First-principles data

At the HSE level, Na5InTe3 (P21/c) shows a computed band gap of 2.34 eV.
At the G0W0 with spin-orbit coupling level, Cd3SiO5 (P4/nmm) shows a computed band gap of 2.85 eV.
According to HSE, ScZr2O4N (Cmcm) has a computed band gap of 4.73 eV.
According to r2SCAN+U, KMnP3O9 (P-6c2) has a computed band gap of 4.43 eV.
At the HSE level, GeSb4Se7 (P-3m1) shows a computed band gap of 0.26 eV.
According to r2SCAN+rVV10, InGeAsO6 (P312) has a computed band gap of 2.76 eV.
According to HSE, Nb2O5 (Pnma) has a computed band gap of 3.82 eV. When Nb2O5 (U3O8 type) is measured, the band gap is 3.3 eV.
At the HSE level, Ra(NO3)2 (P-1) shows a computed band gap of 5.00 eV.
At the r²SCAN level, Hf4AlC3 (P6_3/mmc) shows a computed band gap of 0.00 eV.
According to HSE, KBa23Co7O36(NO4) (C2) has a computed band gap of 2.21 eV.
At the HSE level, BaCu2TiS4 (P3_121) shows a computed band gap of 2.28 eV.
According to HSE, Ga2GeO5 (C2/c) has a computed band gap of 4.39 eV.
According to G0W0 with spin-orbit coupling, pyrochlore La2Sn2O7 has a computed band gap of 4.90 eV. In the lab, it shows a band gap of 4.3 eV (pyrochlore).
At the r²SCAN level, Li7Cu(SO4)4·4H2O (P1) shows a computed band gap of 2.89 eV.
At the r2SCANh level, Hf5TiN8 (I-4) (no spin) shows a computed band gap of 1.52 eV.
According to HSE, barium tetragermanate-type BaSi4O9 (P321) has a computed band gap of 6.46 eV.
According to HSE, Mg2Zr5O12 (P1) has a computed band gap of 5.62 eV.
According to DD-r2SCANH, MgBeC (P4/nmm) has a computed band gap of 2.46 eV.
At the r²SCAN level, YPd2 (I4/mmm) shows a computed band gap of 0.00 eV.
According to HSE, ordered TlInSe0.5S1.5 (C2/c) has a computed band gap of 2.06 eV. When it is measured, the band gap is 2.18 eV (layered, TlInS2 structural analog, 300 K, optical transmission and reflection).
At the HSE level, LiAlSi2N4 (Pc) shows a computed band gap of 6.02 eV.
At the r2SCAN+D4 level, rock salt LaSb shows a computed band gap of 0.00 eV. When it is measured, the band gap is 0 eV (NaCl type, a metal, no gap).
According to HSE, Zn2Ta2NF11 (Fmmm) (non-spin-polarized) has a computed band gap of 5.09 eV.
According to DD-RSH-CAM with spin-orbit coupling, ZnBe3Te4 (P3m1) has a computed band gap of 2.43 eV.